Computed values

[r²SCAN] HfZrWC in P-6m2: heat of formation = -0.26 eV atom⁻¹
[PBEsol] AlScN2 in R-3m, No. 166: ε(0) = 31.4
[LDA] Cu2SrO3 in Cmmm, No. 65: calculated energy band gap = 0.00 eV
[PBEsol] Pt: elastic constant C44 = 79.91 GPa [lab value: C44 = 76.5 GPa (fcc)]
[PBEsol] Ti2MnPbO6 in P4/mmm, No. 123: largest atomic spin magnetic moment = 4.519 μB
[MACE-MPA-0 (machine-learned potential)] cubic WNiSr2O6 in Fm-3m, No. 225, (111) in-plane biaxial strain of -2.4%: E(ε) − E(0) = 14.02 meV atom⁻¹, mean biaxial stress (tension positive) = -7.573 GPa
[rev-vdW-DF2] SbB3N4 in Pmm2: average volume per atom = 13.3 Å^3/atom
[Tersoff (force field)] Ge3Si in R-3m, No. 166, (0001) in-plane biaxial strain of +1%: average volume per atom = 22.3 Å^3/atom
[SevenNet-l3i5 (machine-learned potential)] RbTeSeO6 in Imma: minimum optical phonon frequency ω_min at the Γ point (imaginary modes negative) = 58.22 cm^-1
[WC] LaH2 in Fm-3m, No. 225, fixed LuH2 cell: N(E) within ~0.2 eV of E_F = 0.227 states/eV per atom, Fermi-surface average of v_F = 6.987 10⁵ m/s
[GW (G0W0 from PBE)] CuAu-ordered Ga2PAs: calculated energy band gap = 1.66 eV [lab value: GaP0.5As0.5 (alloy, F-43m): band gap = 2.05 eV]
[SevenNet-0 (machine-learned potential)] MoW in Cmme, No. 67, (001) in-plane biaxial strain of +0.8%: minimum optical phonon frequency ω_min at the Γ point (imaginary modes negative) = 59.96 cm^-1
[r²SCAN] Ta2Al3C4 in P63/mmc, +2% biaxial strain in the (11-20) plane: out-of-plane strain normal to (11-20) = -1.130 %
[r²SCAN] WMoO6 in P4/mmm (remark: doubtful: it includes the strain energy of another functional's geometry): heat of formation = -2.11 eV atom⁻¹
[PBEsol] SnSeTe, 2D sheet (remark: without LO-TO splitting): highest phonon wavenumber at q = 0 (without LO–TO splitting) = 222 cm^-1
[HSE06] rutile TiO2, (100) in-plane biaxial strain of +1.5%: calculated energy band gap = 3.31 eV [lab value: unstrained TiO2 (rutile, P42/mnm): band gap = 3.0 eV (bulk)]
[PBE] ZrSi3C2Ge2 in P3m1, No. 156: unit-cell edge length a = 3.224 Å, cell length c = 13.62 Å, D_calc = 4.669 g/cm^3, ⟨d_NN⟩ = 2.123 Å
[r²SCAN] TiSi in Cmmm, No. 65, (001) in-plane biaxial strain of +3% (remark: without LO-TO splitting): highest phonon wavenumber at q = 0 (without LO–TO splitting) = 358 cm^-1
[MACE-MPA-0+D3(BJ) (machine-learned potential)] VNbO5 in Pnma, No. 62, (001) in-plane biaxial strain of +2.4%: average volume per atom = 17.4 Å^3/atom
[LDA] AlIn3Sb3As in Pmmm, No. 47: N(E) within ~0.2 eV of E_F = 0.518 states/eV per atom
[vdW-DF-cx] Ge2Au2Te5 in P-3m1, No. 164, ordered P-3m1 structure with 0% unlike-atom pairs: calculated energy band gap = 0.00 eV
[PBE] Sc in Fm-3m: average volume per atom = 24.7 Å^3/atom [lab value: volume = 23.41 Å³/atom (diffraction)]
[PBE] PbSnS2 in R-3m, No. 166 (remark: doubtful: it includes the strain energy of another functional's geometry): energy relative to the P4/mmm ordering = -1.310 meV atom⁻¹
[PBEsol] InAgNi in P6_3/mmc, No. 194, fixed NiCuIn cell: N(E) within ~0.2 eV of E_F = 0.451 states/eV per atom, largest atomic spin magnetic moment = 0.000 μB